Calculated properties

cubic CdSe (space group F-43m), +1.6% biaxial strain in the (110) plane by AM05 => effective mass of electrons 0.05 m₀ [expt.: CdSe (F-43m): electron mass = 0.119 m_e (film, doped, 10.5 nm, 4.2 K, cyclotron resonance)]
RuV5Ge2 (space group P-4m2) by r2SCAN+SOC => density of states N(E) averaged over approximately E_F ± 0.2 eV 0.516 states/eV per atom
C12H12Cl4N2Pt (space group P-1) by vdW-DF3-opt2 (remark: doubtful) => directional harmonic mean hole mass ⟨1/m_h*⟩⁻¹ 3.758 m₀
C14H8S2 (space group P21/c), on the lattice of C14H8Se2 by r2SCAN+D3(BJ) (remark: doubtful) => directional harmonic mean hole mass ⟨1/m_h*⟩⁻¹ 3.037 m₀
Mn3Ga (space group P63/mmc), at 4 GPa by rSCAN (remark: not the ground state) => net spin moment 1.44 Bohr magnetons per atom [expt.: Mn3Ga (D022, I4/mmm) at ambient pressure: saturation moment per atom = 0.26 μB]
BiPrSe3 (space group Cmcm) by HSE => maximum atom-resolved spin moment 1.918 μB
ordered CdPb2I5.5Br0.5 (space group Pm), on the lattice of Sr2Pb4I11Br by HSE => calculated minimum direct band gap 2.618 eV
Al2FeV3C2 (space group P3m1), -1% biaxial strain in the (0001) plane by GGA-PBEsol => density of states N(E) averaged over approximately E_F ± 0.2 eV 0.543 states/eV per atom, spin polarisation near the Fermi level -10.10 %, maximum atom-resolved spin moment 1.359 μB, strain energy E_s 2.738 meV/atom, mean biaxial stress (tension positive) -3.637 GPa
ZrNbMo2N4 (space group P-3m1) by GGA-PBEsol => volume 10.4 Å³/atom
ZnMn6Ge (space group P-6m2) by r2SCAN+rVV10 => net spin moment 2.70 Bohr magnetons per atom
Mo2FeB2 (space group P4/mbm), +0.8% biaxial strain in the (110) plane by WC => net spin moment 0.37 Bohr magnetons per atom
CCl3F3Ge (space group C2/m), on the lattice of CCl3F3Si by rVV10 (remark: doubtful) => effective mass of electrons 2.19 m₀